[r²SCAN] CaMgRhH5 [Imm2, orthorhombic]: magnetization M = 0.00 μB/atom
[HSE] LuYTaVO8 [C2, monoclinic]: calculated VBM–CBM gap = 4.21 eV
[HSEsol] TlSrI3 [Cmcm, orthorhombic]: calculated VBM–CBM gap = 4.04 eV
[HSE] calcium carbide [I4/mmm, tetragonal]: calculated VBM–CBM gap = 2.54 eV
[GGA-PBE] ScTaB4 [Pmmm, orthorhombic]: crystal density = 7.90 g/cm3, cohesion energy = 7.10 eV per atom, density of states at the Fermi level = 0.11 per eV per atom
[GGA-PBE] AgTaS3 [Cmcm, orthorhombic]: average volume per atom = 18.9 A^3/atom [experimental value: volume = 18.39 Å³/atom (diffraction)]
[r²SCAN+U+rVV10] Cs2CrCl4F2 [C2/m]: crystal density = 3.40 g/cm3, E_hull (compound itself excluded from the hull) = 72 meV per atom
[r²SCAN+rVV10] BiMgO2Cl [P4mm, tetragonal]: crystal density = 5.62 g/cm3, E_hull (compound itself excluded from the hull) = 57 meV per atom, cohesion energy = 4.33 eV per atom
[r²SCAN+U+rVV10] AgVCl3 [P63/mmc]: magnetization M = 0.00 μB/atom
[r²SCAN+rVV10] CaRu3As2 [P6/mmm]: enthalpy of formation = -0.36 eV per atom
[r²SCAN] Sr2Mn9Sn8 [Cm] (remark: the magnetic order is undecided): magnetization M = 0.18 μB/atom
[r²SCAN] CaB3C [P4/mbm]: enthalpy of formation = -0.38 eV per atom
[r²SCAN] ScRh3B [P63/mmc]: enthalpy of formation = -0.77 eV per atom
[r²SCAN+U+rVV10] CsTiCl4 [Cmcm, orthorhombic]: calculated E_g^dir = 1.80 eV
[r²SCAN+U] CaMoO3 [P-1, triclinic], element: Li: mean binding energy of lithium atoms occupying interstitial voids = 1.71 eV per atom, mean lithium intercalation potential = 1.71 V, relative volume change on filling with lithium = 2.2 %, ΔE vs. competing phases (Li-filled host) = 50 meV per atom, maximum strain on full Li insertion = 4.4 %
[r²SCAN] LiAuAl2 [Fm-3m, cubic]: average volume per atom = 14.9 A^3/atom